Calculated properties

Within r²SCAN+rVV10, MoCoPd3P5 (space group P21) is found to have a V/N of 14.8 A^3/atom.
Fe3(OH)9·H2O (space group P21) was studied in r²SCAN+U+rVV10, where its V/N equals 7.8 A^3/atom.
Within DFT-r2SCAN, ZnNbF₆ (space group #14) is found to have a V/N of 14.1 A^3/atom.
Sc(AsF₆)F₂ (space group #31) was studied in r²SCAN+rVV10, where its V/N equals 15.3 A^3/atom.
Within DFT-r2SCAN, FeCoAl4 (space group C2/m) is found to have a V/N of 12.6 A^3/atom.
Within r²SCAN+rVV10, Ba₂Zn₁₁Mn₂As₂Te₆Se₆ (space group #115) is found to have a V/N of 25.4 A^3/atom.
Cs₃PrN₂ (space group #113) was studied in DFT-r2SCAN, where its V/N equals 62.8 A^3/atom.
ZnGa₂As₂ (space group #164) was studied in r²SCAN+rVV10, where its V/N equals 21.4 A^3/atom.
Ga₃ZrO₆ (space group #12) was studied in DFT-r2SCAN, where its V/N equals 13.4 A^3/atom.
Within r²SCAN+rVV10, Hg4SiO4 (space group C2/c) is found to have a V/N of 17.0 A^3/atom.
When FeGe (P213) is measured, the volume is 12.89 Å³/atom (diffraction). FeGe (space group #119) was studied in DFT-r2SCAN, where its V/N equals 15.2 A^3/atom.
Within DFT-r2SCAN, MgTa (space group #51) is found to have a V/N of 19.9 A^3/atom.